First-principles data

Q: What does DFT-r2SCAN give for LiFeAs (space group P-62m, hexagonal)?
A: The V/N is 15 Å^3/atom.
Measurements on LiFeAs (P4/nmm) find a volume of 14.94 Å³/atom (100 K, diffraction).

Q: What does r2SCAN+rVV10 give for FeOBr (space group Pca2_1, orthorhombic)?
A: The maximum local magnetic moment is 3.53 μ_B, the net magnetization is 0.00 T and the lowest energy among non-FM spin configurations, referenced to FM is -294 meV per magnetic atom.

Q: What does DFT-r2SCAN give for Be3N2 (space group R-3m, rhombohedral)?
A: The V/N is 8 Å^3/atom.
In experiments on Be3N2 (Ia-3), the volume is 6.75 Å³/atom (diffraction).

Task: estimate the DFT-r2SCAN result for Rb2Na4Te3 (space group I4/mmm, tetragonal).
Answer: mass per unit volume 3.33 g/cm3, energy above the convex hull of competing phases 2 meV atom⁻¹ and atomisation energy per atom 2.58 eV per atom